According to r²SCAN, CaAg2Se4 in I41/a (at 2 GPa) has a unit-cell edge length a of 7.264 angstrom, a c of 12.48 angstrom, a crystallographic density Dx of 5.767 g/cm3, a nearest-neighbor distance averaged over all atoms of 2.561 angstrom, a minimum first-shell distance around Ag of 2.487 angstrom and a first-shell Ag bond distance (max.) of 2.511 angstrom.
According to r²SCAN, tetragonal Ta₄CrW₃N₄ in I4mm (+3% biaxial strain in the (001) plane) has a unit-cell edge length a of 4.458 angstrom, a c of 15.18 angstrom, a crystallographic density Dx of 15.23 g/cm3, a nearest-neighbor distance averaged over all atoms of 2.160 angstrom, a minimum first-shell distance around Cr of 2.062 angstrom and a first-shell Cr bond distance (max.) of 2.062 angstrom.
At the r²SCAN level, trigonal Sr₆Pt₂Au in P-31m (-1.2% biaxial strain in the (0001) plane) shows a unit-cell edge length a of 7.439 angstrom, a c of 7.227 angstrom, a crystallographic density Dx of 5.335 g/cm3, a nearest-neighbor distance averaged over all atoms of 3.018 angstrom, a minimum first-shell distance around Sr of 3.000 angstrom and a first-shell Sr bond distance (max.) of 3.155 angstrom.
At the HSE06+D3 level, trigonal Ga₃Se₂S in P3m1 shows a unit-cell edge length a of 3.701 angstrom, a c of 24.25 angstrom, a crystallographic density Dx of 4.609 g/cm3, a nearest-neighbor distance averaged over all atoms of 2.414 angstrom, a minimum first-shell distance around Ga of 2.363 angstrom and a first-shell Ga bond distance (max.) of 2.456 angstrom.
According to GGA-PBEsol, tetragonal U₃Si₂C₂ in I4/mmm has a unit-cell edge length a of 3.606 angstrom, a c of 16.52 angstrom, a crystallographic density Dx of 12.28 g/cm3 and a nearest-neighbor distance averaged over all atoms of 2.105 angstrom. When it is measured, a = 3.574, c = 18.882 Å (single crystal, X-ray diffraction).
At the r²SCAN level, Y6AsP4Bi in C2/m (+0.8% uniaxial strain along [001]) shows a unit-cell edge length a of 7.116 angstrom, a unit-cell parameter b of 12.33 angstrom, a c of 7.176 angstrom, a crystallographic density Dx of 5.280 g/cm3, a nearest-neighbor distance averaged over all atoms of 2.832 angstrom and a minimum first-shell distance around Y of 2.794 angstrom.
According to r²SCAN, rhombohedral Au₆In in R-3 has a unit-cell edge length a of 12.21 angstrom, a c of 2.972 angstrom, a crystallographic density Dx of 16.84 g/cm3 and a nearest-neighbor distance averaged over all atoms of 2.823 angstrom.
According to r²SCAN, monoclinic Sr₄Mg₄Ga₃Sn in Pm has a unit-cell edge length a of 8.042 angstrom, a unit-cell parameter b of 4.788 angstrom, a c of 8.690 angstrom, a crystallographic density Dx of 3.849 g/cm3, a nearest-neighbor distance averaged over all atoms of 3.045 angstrom and an angle β between the conventional lattice vectors a and c of 90.59 deg.
According to PBE+U, monoclinic Sr₂Fe₂Ti₄O₁₃ in C2/m has a unit-cell edge length a of 15.13 angstrom, a unit-cell parameter b of 3.838 angstrom, a c of 9.352 angstrom and an angle β between the conventional lattice vectors a and c of 98.40 deg.
At the HSE06 level, tetragonal Zr₂SiGeO₈ in I-4m2 shows a unit-cell edge length a of 6.663 angstrom, a c of 6.112 angstrom, a crystallographic density Dx of 5.032 g/cm3 and a nearest-neighbor distance averaged over all atoms of 1.755 angstrom.
At the r²SCAN level, tetragonal NbAlMo₆ in P4/mmm (+1.5% biaxial strain in the (001) plane) shows a unit-cell edge length a of 4.528 angstrom, a c of 6.267 angstrom, a crystallographic density Dx of 8.988 g/cm3, a nearest-neighbor distance averaged over all atoms of 2.747 angstrom, a minimum first-shell distance around Al of 2.767 angstrom and a first-shell Al bond distance (max.) of 2.767 angstrom.
At the r²SCAN level, monoclinic Si₂C₃ in C2/m (+1% uniaxial strain along [100]) shows a unit-cell edge length a of 15.85 angstrom, a unit-cell parameter b of 3.015 angstrom, a c of 4.370 angstrom, a crystallographic density Dx of 3.053 g/cm3, a nearest-neighbor distance averaged over all atoms of 1.729 angstrom and a minimum first-shell distance around C of 1.605 angstrom.
According to HSE06, orthorhombic CsAuS in Cmcm has a unit-cell edge length a of 7.098 angstrom, a unit-cell parameter b of 8.589 angstrom, a c of 6.954 angstrom, a crystallographic density Dx of 5.670 g/cm3 and a nearest-neighbor distance averaged over all atoms of 2.735 angstrom.
According to HSE06, tetragonal K₂CdSiTe₄ in I-42m (I-42m order with 100% unlike pairs) has a unit-cell edge length a of 8.669 angstrom, a c of 7.242 angstrom, a crystallographic density Dx of 4.449 g/cm3 and a nearest-neighbor distance averaged over all atoms of 2.843 angstrom.
At the GGA-PBEsol level, Heusler FeCo₂Ga (at 3 GPa) shows a unit-cell edge length a of 5.635 angstrom, a crystallographic density Dx of 9.037 g/cm3, a nearest-neighbor distance averaged over all atoms of 2.440 angstrom, a minimum first-shell distance around Fe of 2.440 angstrom, a first-shell Fe bond distance (max.) of 2.440 angstrom and a volume change of -1.321 %. Experimentally, FeCo2Ga (L2_1, Fm-3m) at ambient pressure has a = 5.737 Å.
According to r²SCAN, tetragonal Ca₃Hf₂Se₇ in I4/mmm has a unit-cell edge length a of 5.147 angstrom, a c of 24.82 angstrom, a crystallographic density Dx of 5.203 g/cm3 and a nearest-neighbor distance averaged over all atoms of 2.696 angstrom.
At the r²SCAN level, triclinic SrAg₂GeS₂Se₂ in P1 (-1% biaxial strain in the (010) plane) shows a unit-cell edge length a of 6.867 angstrom, a unit-cell parameter b of 7.230 angstrom, a c of 7.769 angstrom, a crystallographic density Dx of 5.150 g/cm3, a nearest-neighbor distance averaged over all atoms of 2.438 angstrom and a minimum first-shell distance around S of 2.220 angstrom.
According to r²SCAN, Rb3NiO2 in P42/mnm has a unit-cell edge length a of 6.305 angstrom, a c of 7.260 angstrom, a crystallographic density Dx of 3.994 g/cm3, a nearest-neighbor distance averaged over all atoms of 2.301 angstrom, a minimum first-shell distance around O of 1.761 angstrom and a first-shell O bond distance (max.) of 1.761 angstrom.
At the r²SCAN level, C14 TiCr₂ (-2% biaxial strain in the (0001) plane) shows a unit-cell edge length a of 4.758 angstrom, a c of 7.954 angstrom, a crystallographic density Dx of 6.468 g/cm3, a nearest-neighbor distance averaged over all atoms of 2.500 angstrom, a minimum first-shell distance around Ti of 2.789 angstrom and a first-shell Ti bond distance (max.) of 3.012 angstrom. Measurements on unstrained TiCr2 (hP12, P63/mmc) find a = 4.9 Å.
At the r²SCAN level, Li2HfF6 in P-31m (at 3 GPa) shows a unit-cell edge length a of 4.866 angstrom, a c of 4.576 angstrom, a crystallographic density Dx of 5.420 g/cm3, a nearest-neighbor distance averaged over all atoms of 1.971 angstrom, a minimum first-shell distance around F of 1.967 angstrom and a first-shell F bond distance (max.) of 2.004 angstrom. When Li2HfF6 (Li2ZrF6 type, P-31m) at ambient pressure is measured, a = 4.969, c = 4.637 Å.
At the r²SCAN level, Ta4SnC2As in P-6m2 shows a unit-cell edge length a of 3.300 angstrom, a c of 12.70 angstrom, a crystallographic density Dx of 13.06 g/cm3, a nearest-neighbor distance averaged over all atoms of 2.354 angstrom, a minimum first-shell distance around As of 2.648 angstrom and a first-shell As bond distance (max.) of 2.648 angstrom.
At the r2SCAN+rVV10 level, litharge (plumbous oxide) shows a unit-cell edge length a of 3.978 angstrom, a c of 5.011 angstrom, a crystallographic density Dx of 9.346 g/cm3, a nearest-neighbor distance averaged over all atoms of 2.315 angstrom, a minimum first-shell distance around Pb of 2.315 angstrom and a first-shell Pb bond distance (max.) of 2.315 angstrom. As measured, PbO (P4/nmm) has a = 3.98, c = 5.023 Å (α-PbO litharge, tetragonal) and a density of 9.3 g/cm³ (litharge (tetragonal)).
According to r²SCAN, monoclinic La₈Pd₂Se₂S₃O in C2/m (at 4.5 GPa) has a unit-cell edge length a of 14.28 angstrom, a unit-cell parameter b of 8.078 angstrom, a c of 8.277 angstrom, a crystallographic density Dx of 6.739 g/cm3, a nearest-neighbor distance averaged over all atoms of 2.822 angstrom and a minimum first-shell distance around Se of 2.952 angstrom.
According to r²SCAN, orthorhombic Y₄CoCuS₂ in Amm2 (+1.5% biaxial strain in the (001) plane) has a unit-cell edge length a of 4.014 angstrom, a unit-cell parameter b of 3.906 angstrom, a c of 21.91 angstrom, a crystallographic density Dx of 5.244 g/cm3, a nearest-neighbor distance averaged over all atoms of 2.682 angstrom and a minimum first-shell distance around Cu of 2.483 angstrom.